Computed values

SevenNet-l3i5 (machine-learned potential) run on intermetallic MoSn2 [P6_222], -1.6% biaxial strain in the (0001) plane finished: minimum optical phonon frequency ω_min at the Γ point (imaginary modes negative) = -79.96 cm-1
DFT (PBEsol) run on 2H delafossite CuGaO2 finished: minimum optical phonon frequency ω_min at the Γ point (imaginary modes negative) = 47.61 cm-1
DFT (PBE) run on Pb2HfTiO6 [P4mm] finished: formation energy from the elements = -2.5 eV/atom
WC run on CoNi3Sn4 [P2/m] finished: density of states within about 0.2 eV of the Fermi energy = 0.558 states/eV per atom
DFT (r2SCAN) run on intermetallic Mg2TlGa [F-43m] finished: D_calc = 5.938 g cm⁻³, avg. NN distance rNN = 3.083 angstrom, a-axis lattice constant = 7.120 angstrom, ⟨dNN⟩ (Ga site, 8-fold coordination) = 3.083 angstrom
GW (G₀W₀@PBEsol) run on Al3P2As [P3m1] finished: computed direct band gap = 3.240 eV
DFT (r2SCAN) run on VW3MoC4N [Cm] finished: a-axis lattice constant = 12.27 angstrom, b = 2.890 angstrom, c = 5.733 angstrom, D_calc = 12.47 g cm⁻³, avg. NN distance rNN = 2.162 angstrom, β (conventional cell) = 95.38 degrees
DFT (PBEsol) run on MoCoSi (molybdenum cobalt silicide) [Amm2], +1% uniaxial strain along [001] finished: density of states within about 0.4 eV of the Fermi energy = 0.683 states/eV per atom, E_strain = 1.351 meV atom⁻¹, uniaxial stress (tension positive) = 3.677 GPa
SevenNet-l3i5 (machine-learned potential) run on Ba2TiTaO6 [P4/mmm] finished: bulk elastic modulus = 153 GPa
HSE06@PBE run on Mg4GeSiO8 [P3m1] finished: computed direct band gap = 5.913 eV
optB86b-vdW run on MgZr2N3I [P4/mmm] finished: density of states within about 0.2 eV of the Fermi energy = 0.230 states/eV per atom
DFT (PBE) run on La2CoAlO6 [P4/mmm] (remark: doubtful: the k-mesh, or the interpolation on it, may be too coarse) finished: magnetic moment = 0.0 μ_B/atom
DFT-LDA run on pyrite-type HInO2, started as Pa-3 finished: energy per atom referenced to the Pmn21 structure = 28.35 meV atom⁻¹
B3LYP run on InAlN2 (indium aluminum nitride) [P3m1], at 1.5 GPa finished: computed direct band gap = 2.454 eV [expt.: Al0.5In0.5N (alloy, wurtzite, P63mc): optical gap 2.56 eV (film, sputtered on sapphire, degenerate n-type 10^20-10^21 cm-3, Burstein-Moss shifted)]
DFT (r2SCAN) run on TiWS3Se [P3m1] finished: density of states within about 0.4 eV of the Fermi energy = 0.225 states/eV per atom
PET-OMAD-S (machine-learned potential) run on Cd4S3Se [Cm], -1.5% biaxial strain in the (001) plane finished: E_strain = 2.500 meV atom⁻¹, mean biaxial stress (tension positive) = -1.053 GPa
HSE06@PBE run on matlockite (PbFCl) [P4/nmm] finished: computed bandgap energy = 4.4 eV [expt.: optical gap 4.59 eV (single crystal, transmission edge)]
DFT (PBE) run on Cu3CSe [Pmmm] finished: a-axis lattice constant = 2.791 angstrom, b = 3.845 angstrom, c = 6.531 angstrom, D_calc = 6.673 g cm⁻³, avg. NN distance rNN = 2.103 angstrom
DFT (PBE) run on CrTiCN [Pmmm], -1.2% biaxial strain in the (001) plane finished: a-axis lattice constant = 2.940 angstrom, b = 2.996 angstrom, c = 4.196 angstrom, D_calc = 5.656 g cm⁻³, avg. NN distance rNN = 2.098 angstrom, shortest C–X distance (X in the first shell) = 2.098 angstrom
GFN1-xTB (tight binding) run on Ge3Sn [P-4m2], +1.2% uniaxial strain along [110] finished: E_strain = 0.736 meV atom⁻¹, uniaxial stress (tension positive) = 0.741 GPa
PET-OMAD-S (machine-learned potential) run on ScAlBN3 [P3m1] finished: mean atomic volume = 10 A^3/atom
MEAM (force field) run on intermetallic PtNi2 [I4/mmm], +1.6% uniaxial strain along [110] (remark: doubtful: it relaxed to a cell whose proportions differ from the given one's by over 8%) finished: E_strain = 0.788 meV atom⁻¹, uniaxial stress (tension positive) = 1.297 GPa
hybrid DFT (HSE06) run on Cd4SSe2Te [P3m1], +0.5% biaxial strain in the (0001) plane finished: computed direct band gap = 0.656 eV
SevenNet-0 (machine-learned potential) run on In2SiF6 [Fm-3m] (remark: without LO-TO splitting) finished: ω_max(Γ) = 689 cm-1